Formula & Space group & System & lab value & Theory & Calculated maximum gap around the Fermi energy [eV] & Calculated energy gap between occupied and unoccupied states [eV] \\
\hline
Hf2Sn2S7Te & Cm & - & - & r2SCAN+rVV10 & 0.204 & 0.204 \\
GeSi5N8 & Pm & neutral Ge interstitial, 28-atom cell & - & HSE06@PBE & 3.306 & 0.490 \\
ordered Sc$_{0.625}$Al$_{0.375}$N & Cmm2 & neutral Sc on the Al site (site 1 of 2), 32-atom cell & - & PBEsol & 0.299 & 0.299 \\
MgGeN2 & R3m & neutral Ge interstitial, 28-atom cell & MgGeN2 (Pna21): band gap 4.28 eV (film, optical transmittance) & PBE0@PBE & 2.653 & 2.653 \\